First-principles data

Q: What does DFT (r2SCAN) give for trigonal Ir3ZrMg2 (#164)?
A: The calculated band gap is 0.0 eV.

Q: What does r²SCAN+U give for Ba7Mg2Mn3V2O20 (R-3m)?
A: The calculated band gap is 2.4 eV.

Experiment gives AlGa2N3 (alloy, P63mc) a band gap of 4.09 eV (film, photoluminescence peak).
Q: What does DD-RSH-CAM with spin-orbit coupling give for orthorhombic AlGa2N3 (#36)?
A: The calculated band gap is 4.6 eV.

Experimentally, SnCdLi2Se4 (Pna21) has a band gap of 2.2 eV (powder, diffuse reflectance).
Task: estimate the hybrid DFT (HSE06) result for orthorhombic SnCdLi2Se4 (#33).
Answer: calculated band gap 2.5 eV

Task: estimate the hybrid DFT (HSE06) result for orthorhombic ScSbO4 (#65).
Answer: calculated band gap 3.5 eV

Task: estimate the hybrid DFT (HSE06) result for Ba2MnSi2O7 (P-421m).
Answer: calculated band gap 4.4 eV

When ZnS (P63mc) is measured, the band gap is 3.85 eV (4H).
Q: What does G0W0 with spin-orbit coupling give for 4H-zinc sulfide?
A: The calculated band gap is 3.7 eV.

Task: estimate the HSE06 with spin-orbit coupling result for rhombohedral InAsO3 (#160).
Answer: calculated band gap 4.3 eV

Task: estimate the hybrid DFT (HSE06) result for CaTm2Te4 (P2/m) (remark: 4f levels left out).
Answer: calculated band gap 1.2 eV

Task: estimate the HSE06+D3 result for InSiTe3 (P-31m).
Answer: calculated band gap 0.8 eV

Q: What does DFT (r2SCAN) give for orthorhombic Zr5Si2Bi2 (#64)?
A: The calculated band gap is 0.0 eV.

Q: What does hybrid DFT (HSE06) give for triclinic MoSc6La17O36 (#1)?
A: The calculated band gap is 3.2 eV.

Q: What does DFT (r2SCAN) give for tetragonal Pd2Ge (#139)?
A: The calculated band gap is 0.0 eV.

Q: What does DD-r²SCANH with spin-orbit coupling give for monoclinic Zn3TeS2 (#9)?
A: The calculated band gap is 3.0 eV.

Q: What does hybrid DFT (HSE06) give for triclinic Ti11Ba2O24 (#1)?
A: The calculated band gap is 4.4 eV.

Task: estimate the HSE06+D3 result for orthorhombic Mo7AsF48 (#71).
Answer: calculated band gap 1.2 eV